Calculated properties

Task: estimate the r2SCAN result for Ag2 Mg1 Si1 Te4 [I-42m, No. 121] (-1% uniaxial strain along [110]).
Answer: volume 31.2 Å³/atom

Q: What does PET-OMat-S (machine-learned potential) give for Al3 Co2 Ru1 [P3m1, No. 156]?
A: The volume is 13.8 Å³/atom.

Task: estimate the r2SCAN result for Li1 O6 Ru1 Sr2 [I4/m, No. 87].
Answer: volume 11.9 Å³/atom

Task: estimate the r2SCAN result for Ga2 Ge1 Mn5 [I-4m2, No. 119] (remark: not the ground state).
Answer: volume 14.0 Å³/atom

Q: What does r2SCAN give for Pb6 S5 Se1 [C2/m, No. 12] (+0.8% uniaxial strain along [100])?
A: The volume is 27.2 Å³/atom.

Q: What does PBEsol give for Au1 Sb3 Sn2 [Cc, No. 9]?
A: The volume is 33.3 Å³/atom.

Task: estimate the r2SCAN result for Cu2 Hg1 S4 Sn1 [I-42m, No. 121] (-1.5% uniaxial strain along [100]).
Answer: volume 21.3 Å³/atom

Task: estimate the PBEsol result for Cr3 Ir1 [Pm-3n, No. 223] (+1.5% biaxial strain in the (001) plane).
Answer: volume 12.3 Å³/atom
In experiments on unstrained Cr3 Ir1 (Pm-3n), the volume is 12.85 Å³/atom (diffraction).

Task: estimate the r2SCAN result for Si2C3 [R3m] (at 2 GPa).
Answer: volume 9.3 Å³/atom

Q: What does r2SCAN give for BaO6 [C2/c]?
A: The volume is 15.1 Å³/atom.

Task: estimate the MS-PBEl result for Hf3 Mg1 Pt2 [P4/mmm, No. 123].
Answer: volume 18.6 Å³/atom

Task: estimate the PET-MAD-S 1.6 (machine-learned potential) result for S1 Se1 Te4 Zn6 [Cm, No. 8].
Answer: volume 26.8 Å³/atom

Task: estimate the r²SCAN+D3(BJ) result for S3 Se1 Sn2 [P-1, No. 2] (-3.6% biaxial strain in the (001) plane).
Answer: volume 22.8 Å³/atom

Task: estimate the PBEsol result for Nb6 Pt7 [R-3m, No. 166].
Answer: volume 16.4 Å³/atom

Task: estimate the SevenNet-l3i5 (machine-learned potential) result for YScIn2N4 [R3m].
Answer: volume 13.1 Å³/atom

Q: What does rVV10 give for chrysene (C18H12) (at 2 GPa)?
A: The volume is 8.4 Å³/atom.
When C18H12 (C2/c) at ambient pressure is measured, the volume is 9.49 Å³/atom (125 K, diffraction).